compound; symmetry; case; functional; remark; result; measured
alpha-germanium(IV) nitride; -; -; r2SCAN; -; "lowest ω_opt(Γ) (< 0 if imaginary) 117.9 cm^-1; relative permittivity εr (electronic contribution, averaged over directions) 4.782; orientationally averaged refractive index in the long-wavelength limit 2.187; refractive index difference ne − no -0.010"; Ge3N4 (Fd-3m): refractive index 2.4 (Brillouin scattering combined with laser ultrasonics)
NaS₂F₂; C2/m, no. 12; -; WC; -; atomic volume 16.0 Å^3/atom; -
CsKNa₂Te₂; P-3m1, no. 164; -; r2SCAN; -; CBM effective mass 0.25 mₑ; -
Be2Ge2PBiAs2; C2; -; LDA; -; calculated energy gap 0.22 eV; -
Na₂SCl₄IBr; I4, no. 79; -; r2SCAN; -; calculated lowest direct band-gap energy E_dir 2.101 eV; -
V2AsC; P63/mmc; -; r2SCAN; -; electron-phonon resistivity at 300 K 29.6 μΩ cm; resistivity 130 μΩ cm (300 K)
KAuCl₂; P6₃/mmc, no. 194; -; PBEsol; -; atomic volume 37.6 Å^3/atom; -
Sn2TiS3Se3; R3; -; PBEsol; doubtful: it includes the strain energy of another functional's geometry; formation enthalpy -0.59 eV per atom; -
Fe₆BGe₂; P-62m, no. 189; -; r2SCAN; -; net magnetic moment μ 1.53 Bohr magnetons per atom; -
SrLaAg₂Sb₂; P-3m1, no. 164; -; optPBE-vdW; -; electronic DOS in a window of about ±0.2 eV centered on the Fermi energy 0.417 states/eV per atom; -
RuRhGaGe; F-43m, no. 216; -; PBEsol; -; atomic volume 13.5 Å^3/atom; -
Mg₂Cd₃Se₅; I-4m2, no. 119; -; r2SCAN; -; "GH 16.21 GPa; VRH Young's modulus 44.00 GPa; elastic stiffness constant C11 78.66 GPa; elastic stiffness constant C12 30.96 GPa; elastic stiffness constant C13 45.07 GPa"; -
Ca₂InNi₂; Immm, no. 71; -; vdW-DF-cx; -; atomic volume 20.3 Å^3/atom; -
CaMgLaAg; P4mm, no. 99; -; BEEF-vdW; -; electronic DOS in a window of about ±0.2 eV centered on the Fermi energy 0.909 states/eV per atom; -
TaTiC; Pmmn; -; vdW-DF-cx; -; electronic DOS in a window of about ±0.2 eV centered on the Fermi energy 0.600 states/eV per atom; -
Ga₂AsBi; R3m, no. 160; -; PBEsol; -; atomic volume 27.1 Å^3/atom; -
TaV₂SiC₄; P3m1, no. 156; +2% biaxial strain in the (10-10) plane, other dimensions held; TM; -; electronic DOS in a window of about ±0.2 eV centered on the Fermi energy 0.616 states/eV per atom; -
V₃Pd₄; P6/mmm, no. 191; -; PBEsol; -; formation enthalpy -0.19 eV per atom; -
Ca2Pb3Bi2O2; P-4m2; -; MACE-MPA-0 (machine-learned potential); without LO-TO splitting; ω_max(Γ) 287 cm^-1; -
Sn₇GeAs₈Se₈; P2, no. 3; at 2 GPa; DD-r2SCANH; -; calculated energy gap 1.70 eV; -
Ta₄Nb₇Mo; I4/mmm, no. 139; -; LDA; -; electronic DOS in a window of about ±0.4 eV centered on the Fermi energy 1.257 states/eV per atom; -
BaB₂GeO₆; R-3, no. 148; -; r2SCAN+D3(BJ); without LO-TO splitting; ω_max(Γ) 1246 cm^-1; -
HfSi; Cmcm; -; r2SCAN; -; atomic volume 16.9 Å^3/atom; HfSi (Pnma): volume 16.97 Å³/atom (diffraction)
MgHgZn₂S₄; I-42m, no. 121; -; PBEsol; -; "lowest ω_opt(Γ) (< 0 if imaginary) 52.45 cm^-1; relative permittivity εr (electronic contribution, averaged over directions) 6.221; orientationally averaged refractive index in the long-wavelength limit 2.494; refractive index difference ne − no 0.021"; -
K₂Rb₂SSe; P4mm, no. 99; -; PBEsol; -; atomic volume 35.2 Å^3/atom; -
WNi₂; Immm, no. 71; -; LDA; -; lowest ω_opt(Γ) (< 0 if imaginary) 146.5 cm^-1; -
MgLa₂GaN; P4/mmm, no. 123; -; HSE06; -; atomic volume 22.7 Å^3/atom; -
MgLi₂SnSSe₃; Cm, no. 8; -; HSE06; -; formation enthalpy -1.09 eV per atom; -
CsSiS₃; P-1, no. 2; -; PET-OMat-S+D3(BJ) (machine-learned potential); -; lowest ω_opt(Γ) (< 0 if imaginary) 54.85 cm^-1; -
CdS (cadmium sulphide); R3m, no. 160; -; HSE06; -; calculated energy gap 2.21 eV; CdS (phase not stated): band gap 2.4 eV (bulk macrocrystals)
MnW₅Si₂; P-4m2, no. 115; -; RPA@PBEsol; doubtful: it includes the strain energy of another functional's geometry; formation enthalpy -0.02 eV per atom; -
Au₄AgIn; C2/m, no. 12; -1.6% uniaxial strain along [001]; LDA; -; calculated energy gap 0.00 eV; -